Q: What does GGA-PBEsol give for PdNiGe2 [Pmc21] (-0.75% uniaxial strain along [010])?
A: The lattice parameter a is 3.472 Å, the lattice parameter b is 5.964 Å, the lattice parameter c is 5.568 Å, the density is 8.942 g/cm3, the average nearest-neighbor distance ⟨d<sub>NN</sub>⟩ is 2.390 Å and the minimum first-shell distance around Ge is 2.364 Å.

Task: estimate the GGA-PBEsol result for AlCu<sub>3</sub>In<sub>2</sub>O<sub>6</sub> [No. 12] (+2% uniaxial strain along [100]).
Answer: lattice parameter a 11.81 Å, lattice parameter b 3.117 Å, lattice parameter c 9.288 Å, density 6.020 g/cm3, average nearest-neighbor distance ⟨d<sub>NN</sub>⟩ 1.911 Å and minimum first-shell distance around O 1.820 Å

Q: What does GGA-PBEsol give for O<sub>6</sub>RbRu<sub>2</sub>Sc [No. 121]?
A: The lattice parameter a is 5.529 Å, the lattice parameter c is 7.500 Å, the density is 6.209 g/cm3 and the average nearest-neighbor distance ⟨d<sub>NN</sub>⟩ is 2.044 Å.

Q: What does GGA-PBE give for BaBi<sub>2</sub>Mg<sub>2</sub> [No. 164] (-3% biaxial strain in the (0001) plane)?
A: The lattice parameter a is 4.772 Å, the lattice parameter c is 8.488 Å, the density is 5.992 g/cm3, the average nearest-neighbor distance ⟨d<sub>NN</sub>⟩ is 3.053 Å, the minimum first-shell distance around Ba is 3.560 Å and the largest Ba–ligand distance in the first coordination shell is 3.560 Å.
Measurements on unstrained BaBi2Mg2 (Al2CaSi2 type, P-3m1) find a density of 5.95 g/cm³ (X-ray density). Measurements on unstrained BaBi2Mg2 (P-3m1) find a = 4.86, c = 8.22 Å (diffraction).

Task: estimate the GGA-PBEsol result for Au<sub>2</sub>CuSn<sub>3</sub> [No. 164].
Answer: lattice parameter a 4.267 Å, lattice parameter c 16.04 Å, density 10.68 g/cm3, average nearest-neighbor distance ⟨d<sub>NN</sub>⟩ 2.702 Å, minimum first-shell distance around Sn 2.740 Å and largest Sn–ligand distance in the first coordination shell 2.843 Å

Task: estimate the GGA-PBE result for cubic O<sub>3</sub>PbTi (at 3 GPa).
Answer: lattice parameter a 3.947 Å, density 8.187 g/cm3, average nearest-neighbor distance ⟨d<sub>NN</sub>⟩ 2.137 Å, minimum first-shell distance around Ti 1.973 Å, largest Ti–ligand distance in the first coordination shell 1.973 Å and relative volume change -1.666 %
Experimentally, O3PbTi (cubic, Pm-3m) at ambient pressure has a = 3.97 Å. Experimentally, O3PbTi (tetragonal, P4mm) at ambient pressure has a density of 7.999 g/cm³ (single crystal).

Q: What does r²SCAN give for BiFe<sub>2</sub>LaO<sub>6</sub> [No. 146] (-1.6% biaxial strain in the (0001) plane)?
A: The lattice parameter a is 5.515 Å, the lattice parameter c is 13.89 Å, the density is 7.563 g/cm3, the average nearest-neighbor distance ⟨d<sub>NN</sub>⟩ is 2.035 Å, the minimum first-shell distance around Bi is 2.336 Å and the largest Bi–ligand distance in the first coordination shell is 2.400 Å.

Q: What does GGA-PBEsol give for GeSe<sub>2</sub>Sn [No. 166]?
A: The lattice parameter a is 4.058 Å, the lattice parameter c is 19.98 Å, the density is 6.106 g/cm3, the average nearest-neighbor distance ⟨d<sub>NN</sub>⟩ is 2.841 Å, the minimum first-shell distance around Sn is 2.947 Å and the largest Sn–ligand distance in the first coordination shell is 2.947 Å.

Q: What does GGA-PBEsol give for CN<sub>3</sub>Ti<sub>4</sub> [No. 12] (+1.6% uniaxial strain along [100])?
A: The lattice parameter a is 10.08 Å, the lattice parameter b is 2.975 Å, the lattice parameter c is 5.160 Å, the density is 5.354 g/cm3, the average nearest-neighbor distance ⟨d<sub>NN</sub>⟩ is 2.109 Å and the minimum first-shell distance around Ti is 2.101 Å.

Task: estimate the GGA-PBE result for AsIn<sub>2</sub>Sb [No. 115].
Answer: lattice parameter a 5.669 Å, lattice parameter c 3.206 Å, density 6.870 g/cm3 and average nearest-neighbor distance ⟨d<sub>NN</sub>⟩ 2.920 Å

Q: What does r²SCAN give for Ge<sub>5</sub>SiSn<sub>4</sub> [No. 44] (+3% uniaxial strain along [010])?
A: The lattice parameter a is 4.233 Å, the lattice parameter b is 4.378 Å, the lattice parameter c is 29.88 Å, the density is 5.194 g/cm3, the average nearest-neighbor distance ⟨d<sub>NN</sub>⟩ is 2.581 Å and the minimum first-shell distance around Sn is 2.603 Å.

Q: What does GGA-PBE give for CoF<sub>3</sub>K [No. 123]?
A: The lattice parameter a is 4.077 Å, the lattice parameter c is 8.287 Å, the density is 3.738 g/cm3 and the average nearest-neighbor distance ⟨d<sub>NN</sub>⟩ is 2.214 Å.
Experiment gives CoF3K (cubic perovskite, Pm-3m) a density of 3.821 g/cm³ (298 K, X-ray density).

Q: What does GGA-PBEsol give for NbO<sub>8</sub>Ti<sub>2</sub>W [No. 71]?
A: The lattice parameter a is 5.792 Å, the lattice parameter b is 6.617 Å, the lattice parameter c is 6.810 Å, the density is 6.369 g/cm3 and the average nearest-neighbor distance ⟨d<sub>NN</sub>⟩ is 1.970 Å.

Q: What does GGA-PBEsol give for NiAl2 [C2/m] (-0.75% biaxial strain in the (001) plane)?
A: The lattice parameter a is 12.71 Å, the lattice parameter b is 2.815 Å, the lattice parameter c is 4.470 Å, the density is 4.760 g/cm3, the average nearest-neighbor distance ⟨d<sub>NN</sub>⟩ is 2.467 Å and the minimum first-shell distance around Ni is 2.454 Å.

Q: What does GGA-PBE give for O<sub>6</sub>Si<sub>2</sub>Ti [No. 5]?
A: The lattice parameter a is 9.479 Å, the lattice parameter b is 5.059 Å, the lattice parameter c is 5.773 Å, the density is 2.400 g/cm3, the average nearest-neighbor distance ⟨d<sub>NN</sub>⟩ is 1.653 Å and the conventional-cell β is 91.16 degrees.

Q: What does GGA-PBE give for SrHfZn2 [P4/mmm]?
A: The lattice parameter a is 3.478 Å, the lattice parameter c is 7.452 Å, the density is 7.311 g/cm3, the average nearest-neighbor distance ⟨d<sub>NN</sub>⟩ is 2.984 Å, the minimum first-shell distance around Zn is 2.867 Å and the largest Zn–ligand distance in the first coordination shell is 2.946 Å.

Q: What does GGA-PBE give for BrCs<sub>2</sub>Na<sub>2</sub>P [No. 99]?
A: The lattice parameter a is 5.173 Å, the lattice parameter c is 8.235 Å, the density is 3.185 g/cm3 and the average nearest-neighbor distance ⟨d<sub>NN</sub>⟩ is 3.213 Å.

Q: What does GGA-PBEsol give for willemite-II N<sub>4</sub>Si<sub>3</sub> (at 8 GPa)?
A: The lattice parameter a is 6.394 Å, the density is 3.564 g/cm3, the average nearest-neighbor distance ⟨d<sub>NN</sub>⟩ is 1.732 Å, the minimum first-shell distance around N is 1.732 Å, the largest N–ligand distance in the first coordination shell is 1.732 Å and the relative volume change is -2.877 %.
Experiment gives N4Si3 (phase not stated) at ambient pressure a density of 3.18 g/cm³ (whiskers).

Q: What does r²SCAN give for Hf<sub>3</sub>Nb<sub>2</sub>O<sub>10</sub> [No. 139] (-1.2% biaxial strain in the (001) plane)?
A: The lattice parameter a is 3.510 Å, the lattice parameter c is 25.07 Å, the density is 9.476 g/cm3, the average nearest-neighbor distance ⟨d<sub>NN</sub>⟩ is 2.153 Å, the minimum first-shell distance around O is 2.147 Å and the largest O–ligand distance in the first coordination shell is 2.528 Å.

Task: estimate the GGA-PBE result for ω-Ti (at 8 GPa).
Answer: lattice parameter a 4.478 Å, lattice parameter c 2.775 Å, density 4.949 g/cm3, average nearest-neighbor distance ⟨d<sub>NN</sub>⟩ 2.648 Å, minimum first-shell distance around Ti 2.585 Å and largest Ti–ligand distance in the first coordination shell 2.934 Å
As measured, Ti (α, hexagonal, P63/mmc) at ambient pressure has a density of 4.5 g/cm³. As measured, Ti (ω, P6/mmm) at ambient pressure has a = 4.625, c = 2.813 Å.

Task: estimate the PBE+D3(BJ) result for NaI [Fm-3m].
Answer: lattice parameter a 6.366 Å, density 3.859 g/cm3, average nearest-neighbor distance ⟨d<sub>NN</sub>⟩ 3.183 Å and minimum nearest-neighbour distance for Na 3.183 Å
Experiment gives it a = 6.47 Å and a density of 3.67 g/cm³.

Task: estimate the PBE+D3(BJ) result for SbVSe4 [P-6m2].
Answer: lattice parameter a 3.468 Å, lattice parameter c 12.84 Å, density 6.067 g/cm3, average nearest-neighbor distance ⟨d<sub>NN</sub>⟩ 2.653 Å, minimum first-shell distance around Se 2.532 Å and largest Se–ligand distance in the first coordination shell 2.773 Å

Task: estimate the GGA-PBEsol result for Al<sub>3</sub>GaO<sub>8</sub>Zn<sub>2</sub> [No. 8] (+1% uniaxial strain along [010]).
Answer: lattice parameter a 17.11 Å, lattice parameter b 3.121 Å, lattice parameter c 5.322 Å, density 4.812 g/cm3, average nearest-neighbor distance ⟨d<sub>NN</sub>⟩ 1.903 Å and minimum first-shell distance around Zn 1.946 Å

Q: What does r²SCAN give for PtSn<sub>4</sub> [No. 68] (-1.2% biaxial strain in the (001) plane)?
A: The lattice parameter a is 6.392 Å, the lattice parameter b is 11.39 Å, the lattice parameter c is 6.491 Å, the density is 9.418 g/cm3, the average nearest-neighbor distance ⟨d<sub>NN</sub>⟩ is 2.790 Å and the minimum first-shell distance around Sn is 2.790 Å.
In experiments on PtSn4 (orthorhombic PtSn4, Ccce), a = 6.418, b = 11.366, c = 6.384 Å (Ccce setting, diffraction refinement, on the paper's own axes).

Q: What does r²SCAN give for As<sub>2</sub>CdGe [No. 39]?
A: The lattice parameter a is 8.429 Å, the lattice parameter b is 8.383 Å, the lattice parameter c is 11.56 Å, the density is 5.448 g/cm3, the average nearest-neighbor distance ⟨d<sub>NN</sub>⟩ is 2.469 Å and the minimum first-shell distance around Cd is 2.597 Å.
Experiment gives As2CdGe (chalcopyrite, I-42d) a density of 5.613 g/cm³ (X-ray).

Task: estimate the GGA-PBE result for O<sub>6</sub>Pb<sub>2</sub>TiZr [No. 99].
Answer: lattice parameter a 5.672 Å, lattice parameter c 4.433 Å, density 7.561 g/cm3 and average nearest-neighbor distance ⟨d<sub>NN</sub>⟩ 2.047 Å

Q: What does GGA-PBE give for CoFe<sub>6</sub>Pt [No. 123]?
A: The lattice parameter a is 4.112 Å, the lattice parameter c is 5.829 Å, the density is 9.928 g/cm3, the average nearest-neighbor distance ⟨d<sub>NN</sub>⟩ is 2.499 Å, the minimum first-shell distance around Co is 2.477 Å and the largest Co–ligand distance in the first coordination shell is 2.477 Å.

Q: What does GGA-PBEsol give for AlCeGe [No. 109]?
A: The lattice parameter a is 4.193 Å, the lattice parameter c is 14.73 Å, the density is 6.148 g/cm3, the average nearest-neighbor distance ⟨d<sub>NN</sub>⟩ is 2.692 Å, the minimum first-shell distance around Al is 2.437 Å and the largest Al–ligand distance in the first coordination shell is 2.440 Å.
Experimentally, it has a = 4.282, c = 14.692 Å (295 K, powder X-ray diffraction).

Task: estimate the GGA-PBEsol result for HfMo<sub>2</sub>TaZr<sub>2</sub> [No. 44].
Answer: lattice parameter a 5.228 Å, lattice parameter b 5.732 Å, lattice parameter c 7.605 Å, density 10.69 g/cm3, average nearest-neighbor distance ⟨d<sub>NN</sub>⟩ 2.813 Å and minimum first-shell distance around Zr 2.713 Å

Task: estimate the rev-vdW-DF2 result for Ga<sub>2</sub>Ge<sub>2</sub>Te<sub>5</sub> [No. 164] (-1% biaxial strain in the (0001) plane).
Answer: lattice parameter a 4.080 Å, lattice parameter c 16.77 Å, density 6.335 g/cm3, average nearest-neighbor distance ⟨d<sub>NN</sub>⟩ 2.830 Å, minimum first-shell distance around Ga 2.734 Å and largest Ga–ligand distance in the first coordination shell 3.082 Å

Task: estimate the rev-vdW-DF2 result for TaMoSe4 [P2/m].
Answer: lattice parameter a 5.865 Å, lattice parameter b 3.396 Å, lattice parameter c 6.341 Å, density 7.795 g/cm3, average nearest-neighbor distance ⟨d<sub>NN</sub>⟩ 2.574 Å and conventional-cell β 90.25 degrees

Q: What does GGA-PBEsol give for rock-salt NV?
A: The lattice parameter a is 4.076 Å, the density is 6.370 g/cm3, the average nearest-neighbor distance ⟨d<sub>NN</sub>⟩ is 2.038 Å and the minimum nearest-neighbour distance for V is 2.038 Å.
In the lab, it shows a = 4.137 Å (fcc) and a density of 6.102 g/cm³ (B1 rock-salt, calculated from X-ray lattice constant).